InPt2Ti2Sb (space group I-42d) (ε_biax = -1.2% in the (001) plane) was studied in PBEsol, where its V/N equals 19.2 Å³/atom.
Bi3SbTe6 (space group R-3m) (pressure: 2 GPa) was studied in r²SCAN+rVV10, where its V/N equals 32.7 Å³/atom.
Within SevenNet-0 (machine-learned potential), Tl3AsS3 (space group R3m) (ε_biax = +1.6% in the (0001) plane) (remark: doubtful: it relaxed to a cell whose proportions differ from the given one's by over 8%) is found to have a V/N of 29.9 Å³/atom. Experimentally, unstrained Tl3AsS3 (R3m) has a volume of 26.41 Å³/atom (diffraction).
Mo4ZrHfO16 (space group C2) (ε_biax = -0.5% in the (001) plane) was studied in PBEsol, where its V/N equals 12.7 Å³/atom.
Within PET-OMat-S (machine-learned potential), Cu3Al2 (space group R-3m) is found to have a V/N of 13.4 Å³/atom.
Sr4Au3Sb (space group I4/mmm) was studied in r2SCAN, where its V/N equals 29.2 Å³/atom.
Within r2SCAN, Bi4Ga4CdSe (space group R3m) is found to have a V/N of 31.5 Å³/atom.
AuRbF4 (space group P4/mmm) was studied in SevenNet-0 (machine-learned potential), where its V/N equals 20.9 Å³/atom. In the lab, AuRbF4 (I4/mcm) shows a volume of 18.86 Å³/atom (diffraction).
NbTi2SiGe5 (space group C2) (pressure: 2 GPa) was studied in MACE-MPA-0 (machine-learned potential), where its V/N equals 15.6 Å³/atom.
Al5AuMoNb (space group Pmm2) was studied in r2SCAN, where its V/N equals 15.6 Å³/atom.
Within r2SCAN, AgPt5Se (space group P4/mmm) is found to have a V/N of 16.5 Å³/atom.
Within HSE06, In6C3N2 (space group R-3m) is found to have a V/N of 16.5 Å³/atom.
Fe3TiHfAs2 (space group R3m) was studied in revTPSS, where its V/N equals 13.4 Å³/atom.
Within PBEsol, HgHF (space group P4/nmm) is found to have a V/N of 12.0 Å³/atom.
Within PBEsol, Pb2TiMnLa (space group I-4m2) (remark: not the ground state; doubtful) is found to have a V/N of 24.0 Å³/atom.
Within SevenNet-l3i5 (machine-learned potential), B5SbAs4 (space group R3m) is found to have a V/N of 14.7 Å³/atom.